Simulation summary

| crystal | symmetry | system | theory | remark | result | expt. |
|---|---|---|---|---|---|---|
| WSTe | - | sheet, +1% biaxial strain in its plane | Stillinger-Weber (force field) | - | lowest optical phonon at the zone centre (negative if imaginary) 140.3 cm⁻¹ | - |
| PbTiS2Se2 | #156 | - | rev-vdW-DF2 | - | formation energy -0.62 eV/atom | - |
| ordered CdS0.8Se0.2 | #71 | - | DFT-LDA | - | computed band gap 0.00 eV | - |
| lanthanum yttriate | #156 | +3% biaxial strain parallel to (0001), zero out-of-plane strain | GW (G0W0 from PBE) | - | computed smallest direct gap 5.914 eV | - |
| ordered SnZr0.5Ti0.5O3 | #38 | - | SCAN | doubtful: it includes the strain energy of another functional's geometry | formation energy -2.58 eV/atom | - |
| ordered ReS1.5Se0.5 | - | 2D form | DFT (PBEsol) | - | mean distance to the nearest neighbour 2.400 Å; height between the outermost atoms 3.407 Å; lattice constant a 3.027 Å; lattice constant b 5.693 Å; mean distance from the Re site to its 6 nearest neighbours 2.431 Å | - |
| Sn3MgO4 | - | sheet, +1.5% biaxial strain in its plane | DFT (PBEsol) | - | computed band gap 2.48 eV | - |
| ordered In0.4Ga0.4Al0.2P | #160 | under biaxial strain of -1.2% in the (0001) plane | r2SCAN meta-GGA | - | computed band gap 1.27 eV | - |
| Ga4O4TeSe | #65 | - | SevenNet-l3i5 (machine-learned potential) | - | formation energy -0.94 eV/atom | - |
| Co2RhRu | #65 | under biaxial strain of +1.6% in the (001) plane | DFT (PBEsol) | - | density of states within about 0.2 eV of the Fermi level 1.390 states/eV per atom; mean Fermi velocity 3.501 10⁵ m/s; spin polarisation near the Fermi level -2.62 %; largest spin moment on one atom 0.937 μB; energy relative to the unstrained cell 9.846 meV/atom; mean in-plane stress, positive in tension 8.304 GPa | - |
| K2TaBiO6 | Fm-3m | on the lattice of K2TaNbO6 | r2SCAN meta-GGA | - | mean distance to the nearest neighbour 2.134 Å; mean distance from the Bi site to its 6 nearest neighbours 2.044 Å | - |
| CoCrAs | #189 | - | DFT (PBE) | not the ground state | density of states within about 0.2 eV of the Fermi level 1.008 states/eV per atom; spin polarisation near the Fermi level 26.37 %; largest spin moment on one atom 2.508 μB | - |
| Sn6AgCuAu4 | #156 | +1% uniaxial deformation along [0001] | DFT (PBEsol) | - | lattice constant a 4.286 Å; lattice constant c 16.48 Å; density 10.59 g/cm³; mean distance to the nearest neighbour 2.757 Å; shortest distance from Au to its first shell of neighbours 2.599 Å; longest distance from Au to its first shell of neighbours 2.857 Å | - |
| CoBe3O4 | #38 | - | MACE-MPA-0 (machine-learned potential) | not the ground state | bulk modulus 158 GPa | - |
| PdSeTe | P3m1 | - | PBE+D3(BJ) | - | density 8.094 g/cm³; mean distance to the nearest neighbour 2.612 Å; lattice constant a 3.907 Å; lattice constant c 4.858 Å; mean distance from the Pd site to its 6 nearest neighbours 2.625 Å | - |
| MgCu2-type V2Zr | - | - | MACE-MPA-0 (machine-learned potential) | - | lowest optical phonon at the zone centre (negative if imaginary) -26.04 cm⁻¹ | - |
| In8P3As5 | Pm | -1% biaxial strain in the (001) plane | DFT (PBEsol) | - | volume 26.8 Å³/atom | - |
| Al2Bi2As3I3 | - | 2D form | r2SCAN meta-GGA | doubtful | electron affinity 4.11 eV | - |
| orthorhombic palladium disulfide | - | - | rev-vdW-DF2 | - | volume 19.0 Å³/atom | volume = 18.99 Å³/atom (diffraction) |
| Zn2Sn2P3As | C2 | +2% biaxial strain in the (010) plane | DFT (PBEsol) | - | hole mass (harmonic mean over directions) 0.094 m_e; energy relative to the unstrained cell 5.457 meV/atom; mean in-plane stress, positive in tension 1.932 GPa | - |
| CoNi3Si8 | Pmmm | +2.25% shear strain between [001] and [100] | PET-OMat-S (machine-learned potential) | - | energy relative to the unstrained cell 0.664 meV/atom; shear stress 0.695 GPa | - |
| spinel cobaltosic oxide | - | under biaxial strain of +4.5% in the (001) plane | rSCAN | doubtful | computed band gap 0.00 eV | - |
| Pb2Ru2Gd | #139 | - | DFT-LDA | - | computed band gap 0.00 eV | - |
| Hf2SrPbO6 | #187 | - | r2SCAN meta-GGA | - | volume 15.4 Å³/atom | - |